crystal	symmetry	case	method	remark	result	lab value
paramontroseite O2V	Pnma, #62	-2% [001] uniaxial strain	DFT (r2SCAN)	-	volume 10.5 Å³/atom	unstrained O2V (Pnma): volume = 11.21 Å³/atom (diffraction)
Li6TaBiO8	Fmm2	-	DFT-PBEsol	-	volume 9.8 Å³/atom	-
Rb2AgBiF6	Fm-3m	-	PET-MAD-S 1.6 (machine-learned potential)	-	volume 19.8 Å³/atom	-
Ga5PSb4	I-4	at 3 GPa	DFT-PBEsol	-	elastic constant C33 104.5 GPa; elastic constant C44 46.31 GPa; Poisson's ratio (Hill average) 0.282; longitudinal speed of sound in a polycrystal 4.578 km/s; transverse speed of sound in a polycrystal 2.521 km/s; elastic Debye temperature 284.7 K	-
RbKCu4Cl4I2	Pm	+4.5% biaxial strain in the (100) plane, other dimensions held	DFT-PBEsol	doubtful	hole mass (harmonic mean over directions) 5.790 m_e	-
tetragonal CoRuSc4	I422, #97	under an applied pressure of 4 GPa	PET-OMat-S (machine-learned potential)	-	shear modulus (Hill average) 23.58 GPa; Young's modulus (Hill average) 65.56 GPa; elastic constant C11 138.5 GPa; elastic constant C12 95.15 GPa; elastic constant C13 64.86 GPa; elastic constant C33 170.4 GPa	-
tetragonal Bi2MnSr	I-4m2, #119	-	DFT-PBEsol	-	lattice constant a 4.503 Å; lattice constant c 22.36 Å; density 8.213 g/cm³; mean distance to the nearest neighbour 3.046 Å; shortest distance from Mn to its first shell of neighbours 2.781 Å; longest distance from Mn to its first shell of neighbours 2.781 Å	-
cubic N12P6SZn4	I-43m, #217	-	GW (G0W0@r²SCAN)	-	theoretical smallest direct gap 6.163 eV	-